Simulation summary

Task: estimate the DFT (PBEsol) result for In4GaP2As3 (Imm2).
Answer: elastic Debye temperature 272.2 K

Q: What does optB88-vdW+SOC give for RuLa2Ba (R3m)?
A: The density of states within about 0.2 eV of the Fermi level is 0.734 states/eV per atom.

Task: estimate the DFT (r2SCAN) result for CsAuHgTe2 (Cmme).
Answer: mean electronic relative permittivity 6.666 and long-wavelength refractive index (mean over directions) 2.582

Q: What does PBEsol+DMFT give for ScNb2Al4 (I4/mmm)?
A: The largest lasting moment of a d shell in the paramagnet is 0.038 μB, the largest instantaneous moment of a d shell is 1.756 μB and the mass enhancement of the quasiparticles is 1.065.

Task: estimate the DFT (PBEsol) result for NbWO5 (Amm2) (on the lattice of RuWO5).
Answer: density of states within about 0.2 eV of the Fermi level 0.324 states/eV per atom

Q: What does DFT (r2SCAN) give for In2O3 (C2/m)?
A: The mean distance from In to its 6 nearest neighbours is 2.221 Å.

Task: estimate the DFT (r2SCAN) result for TiO2 (Pna21) (+1% uniaxial strain along [010]).
Answer: volume 24.2 Å³/atom
When unstrained TiO2 (P42/mnm) is measured, the volume is 10.38 Å³/atom (diffraction).

Q: What does r2SCAN+D3(BJ) give for Zr2SSeTe2 (P3m1) (+1% uniaxial strain along [11-20])?
A: The calculated band gap is 0.00 eV.

Task: estimate the DFT (PBEsol) result for Zn2SnCdTe4 (I-4) (+0.75% uniaxial strain along [001]) (remark: without LO-TO splitting).
Answer: highest zone-center phonon 178 cm-1

Q: What does MACE-MPA-0 (machine-learned potential) give for Co2YBGe (I4mm)?
A: The bulk modulus is 118 GPa.

Task: estimate the DFT (PBEsol) result for Zn5S4Se (I-4).
Answer: long-wavelength refractive index (mean over directions) 2.519

Q: What does hybrid DFT (HSE06) give for SiO2 (Pna21)?
A: The calculated band gap is 7.49 eV.
Measurements on SiO2 (hexagonal, P3121) find a band gap of 8.9 eV (direct).

Q: What does DFT (PBEsol) give for Nb (Fd-3m)?
A: The bulk modulus is 183 GPa.
As measured, Nb (bcc, Im-3m) has a bulk modulus of 170 GPa.

Q: What does PET-OMat-S (machine-learned potential) give for Zn4Si (I-42m) (on the lattice of Au4Si)?
A: The lowest optical phonon at the zone centre (negative if imaginary) is -27.90 cm⁻¹.

Q: What does DFT (PBEsol) give for AlCdScO4 (R3m)?
A: The electron effective mass is 0.44 m_e.

Q: What does DFT (PBEsol) give for Al3NiIrRu (P3m1)?
A: The calculated band gap is 0.00 eV.

Q: What does AM05 give for stannite SnCoAg2S4 (remark: not the ground state)?
A: The magnetic moment is 0.37 μB/atom.

Q: What does r2SCAN0 give for ZnO (P63mc) (+1% biaxial strain in the (11-20) plane, other dimensions held)?
A: The calculated band gap is 3.41 eV.
Experiment gives unstrained ZnO (phase not stated) a band gap of 3.4 eV (Zn-excess phosphor).

Task: estimate the DFT (r2SCAN) result for Cu2CaSeS (C2/m).
Answer: electron effective mass 0.19 m_e

Q: What does PET-MAD-S 1.6+D3(BJ) (machine-learned potential) give for ScZn3GaO6 (R3m)?
A: The bulk modulus is 170 GPa.

Task: estimate the HSE12 result for Ga3MgSr (I-4m2).
Answer: bulk modulus 50 GPa

Q: What does r2SCAN+rVV10 give for NaRb2TlI6 (R-3)?
A: The formation energy is -1.33 eV/atom.

Task: estimate the DFT (r2SCAN) result for Ti4WRu3 (P4/mmm).
Answer: density of states within about 0.2 eV of the Fermi level 0.495 states/eV per atom

Task: estimate the DFT (r2SCAN) result for PbIn2Br2I2 (C2/m) (+2.4% biaxial strain in the (100) plane, other dimensions held).
Answer: energy relative to the unstrained cell 4.393 meV/atom and mean in-plane stress, positive in tension 0.700 GPa